DFT results

Task: estimate the EAM (force field) result for TaMo6 (#139).
Answer: bulk modulus B0 252 GPa

Task: estimate the PET-OMat-S+D3(BJ) (machine-learned potential) result for C51H33Cl3O4S4 (#1) (at 2 gigapascals).
Answer: average volume per atom 9.7 A^3/atom
In the lab, C51H33Cl3O4S4 (P1) at ambient pressure shows a volume of 11.00 Å³/atom (150 K, diffraction).